First-principles data

Within HISS, tetragonal ZrCl₄ (zirconium tetrachloride) (I4̄2m) (at 2 GPa) is found to have a theoretical electronic band gap of 6.13 eV.
Within WC, tetragonal Co₃CuNi₂ (P4/mmm) is found to have a theoretical electronic band gap of 0.00 eV.
trigonal Cl₆GeRbSc (P312) was studied in DSH, where its theoretical electronic band gap equals 6.34 eV.
tetragonal AlAsGa₂P₂ (I4̄m2) (at 2 GPa) was studied in DFT-HSE06, where its theoretical electronic band gap equals 2.10 eV.
tetragonal HfNTa₂ (P4/nmm) (at 2 GPa) was studied in r²SCAN+D3(BJ), where its theoretical electronic band gap equals 0.00 eV.
orthorhombic ClGeI (Pnma) was studied in optB88-vdW, where its theoretical electronic band gap equals 2.51 eV.
Within DFT-HSE06, orthorhombic CuLa₂Si (Pmm2) (on the lattice of La2CuAl) is found to have a theoretical electronic band gap of 0.00 eV.
Within DFT-HSE06, Ba10SbP7 (C2) is found to have a theoretical electronic band gap of 1.41 eV.
monoclinic Al₂As₂GaSb (Cm) was studied in DFT-HSE06, where its theoretical electronic band gap equals 1.55 eV.
Within PBE0, trigonal Cs₂F₆Pb (P3̄m1) is found to have a theoretical electronic band gap of 6.73 eV.
tetragonal Ta₂Si (ditantalum silicide) (I4/mcm) was studied in WC, where its theoretical electronic band gap equals 0.00 eV. Experiment gives it a band gap of 0 eV (metallic, no gap).
Within DFT-HSE06, monoclinic CdV₂O₆ (cadmium metavanadate) (C2/m) is found to have a theoretical electronic band gap of 4.07 eV.
Within rVV10, monoclinic CF₂LuSc (C2/m) is found to have a theoretical electronic band gap of 0.83 eV.
monoclinic SSb₂Te₂ (C2/m) was studied in HSE06+D3(BJ), where its theoretical electronic band gap equals 0.16 eV.
Within DFT-HSE06, lonsdaleite silicon (-1% biaxial strain in the (11-20) plane) is found to have a theoretical electronic band gap of 0.71 eV. Experimentally, unstrained Si (4-layer polytype, P63/mmc) has a band gap of 1.2 eV (optical transmission).
tetragonal Al₂MoNi (P4mm) was studied in DFT-HSE06, where its theoretical electronic band gap equals 0.00 eV.
monoclinic Se₄TiZr (C2/m) was studied in optB86b-vdW, where its theoretical electronic band gap equals 0.00 eV.
Within DFT (LDA), rhombohedral NiO₃Zr (R3̄) is found to have a theoretical electronic band gap of 0.70 eV.
triclinic GaOPSe₃ (P1) was studied in DFT-PBEsol, where its theoretical electronic band gap equals 1.87 eV.
Within AM05, tetragonal InO₈V₂Y (I4̄) is found to have a theoretical electronic band gap of 1.96 eV.
Within DFT-r2SCAN, tetragonal C₂LaSbY (I4mm) is found to have a theoretical electronic band gap of 0.00 eV.
tetragonal Al₂Co₃Cu (P4mm) was studied in DFT-HSE06 (remark: doubtful: it relaxed to a cell whose proportions differ from the given one's by over 8%), where its theoretical electronic band gap equals 0.00 eV.
SrPb2Bi (P4/mmm) (+1.6% biaxial strain in the (110) plane) was studied in DFT (LDA), where its theoretical electronic band gap equals 0.00 eV.
TiRh (Cmcm) was studied in HSEsol, where its theoretical electronic band gap equals 0.00 eV. When TiRh (phase not stated) is measured, the band gap is 0 eV (a metal, no gap).